{"formula": "WPt2", "sg": "Cmcm", "xc": "DFT-r2SCAN", "E_form [eV/atom]": -0.3}
{"formula": "Y3O4F", "sg": "C2/m, #12", "xc": "DFT-r2SCAN", "bulk modulus K [GPa]": 136}
{"formula": "AlTaO4", "sg": "C2/m", "xc": "DD-RSH-CAM with spin-orbit coupling", "theoretical VBM–CBM gap [eV]": 7.5}
{"formula": "CaScAlSiO6", "sg": "P2_1/c, #14", "xc": "an estimate of Ce³⁺'s light (r²SCAN+U ΔSCF and a learned potential's force constants, scaled to measurement)", "estimated Ce³⁺ 5d–4f photoluminescence (PL) energy [eV]": 3.40}
{"formula": "Sr4Co3O10", "sg": "P21/c", "case": "(010) surface, on: anion", "xc": "DFT-r2SCAN", "ΔE_H* (anion site) [eV]": -1.89}
{"formula": "(01-12)-oriented Hf5As4 surface", "sg": "P-3m1, #164", "xc": "DFT-r2SCAN", "surface energy γ [J/m2]": 1.2}
{"formula": "K3WAsSe3", "sg": "Pnma, #62", "xc": "r²SCANh", "theoretical minimum direct band gap [eV]": 2.01, "theoretical band-gap energy (incl. SOC) [eV]": 1.99, "density ρ [g/cm³]": 3.95, "energy relative to competing phases [meV atom⁻¹]": 31}
{"formula": "SnTa3O6", "sg": "P63", "case": "neutral O vacancy", "xc": "DFT-r2SCAN", "vacancy-induced change in total magnetic moment [μ_B]": 0.00}
{"formula": "EuGe15SiTe31", "sg": "P1, #1", "xc": "r²SCAN+rVV10", "remark": "the magnetic order is undecided", "magnetization M [μ_B/atom]": 0.1}
{"formula": "MgB2C2", "sg": "Cmce, #64", "xc": "DFT-r2SCAN", "bulk modulus K [GPa]": 165}
{"formula": "InCrO3", "sg": "R-3, #148", "xc": "DFT-r2SCAN", "maximum on-site magnetic moment [μ_B]": 2.44, "μ_0M_s [T]": 0.00, "energy gain of the FM state over the most stable alternative spin configuration [meV per magnetic atom]": -2, "observed": "InCrO3 (Pnma): ordered moment = 2.5 μB (for Cr, 1.5 K, neutron powder diffraction)"}
{"formula": "Mg2Cd5Zn2S9", "sg": "C2, #5", "xc": "r²SCAN+rVV10", "theoretical VBM–CBM gap [eV]": 2.2}
{"formula": "(0 0 1)-oriented V4Ni12Cu3Zn surface", "sg": "P4mm, #99", "xc": "DFT-r2SCAN", "surface energy γ [J/m2]": 1.6}
{"formula": "smithite (AgAsS2)", "sg": "C2/c", "xc": "r²SCAN+rVV10", "E_form [eV/atom]": -0.1}
{"formula": "Ti5Sn2B8", "sg": "P-3m1, #164", "xc": "r²SCAN+rVV10", "volume per atom [Å³/atom]": 11}
{"formula": "Li2Nb3Ga7O2", "sg": "Pmma", "xc": "DFT-r2SCAN", "volume per atom [Å³/atom]": 14}
{"formula": "Ti5WAlSnO", "sg": "Pmn2_1, #31", "xc": "DFT-PBEsol", "magnetization M [μ_B/atom]": 0.0}
{"formula": "La3O", "sg": "I4/mmm", "xc": "DFT-r2SCAN", "maximum on-site magnetic moment [μ_B]": 0.18, "μ_0M_s [T]": 0.00, "magnitude of the spin polarisation P at the Fermi energy [%]": 0.00, "energy gain of the FM state over the most stable alternative spin configuration [meV per magnetic atom]": -43}
{"formula": "Ba5Ta2O10", "sg": "C2", "xc": "DFT-HSE06", "theoretical VBM–CBM gap [eV]": 4.2}
{"formula": "Li2VF6", "sg": "R-3, #148", "xc": "r²SCAN+rVV10", "density ρ [g/cm³]": 3.13, "energy relative to competing phases [meV atom⁻¹]": 69, "crystal binding energy relative to isolated atoms [eV/atom]": 4.67}
{"formula": "Na3Al2V3O12", "sg": "Ia-3d, #230", "xc": "DFT-PBEsol", "volume per atom [Å³/atom]": 11}
{"formula": "In2SnB6O12", "sg": "R-3, #148", "xc": "DFT-r2SCAN", "magnetization M [μ_B/atom]": 0.0}
{"formula": "Ni6Au3Ga2", "sg": "P-1, #2", "xc": "DFT-r2SCAN", "volume per atom [Å³/atom]": 13}
{"formula": "Tl2Cu2SnSe4", "sg": "Ibam, #72", "xc": "r²SCAN+rVV10", "bulk modulus K [GPa]": 35}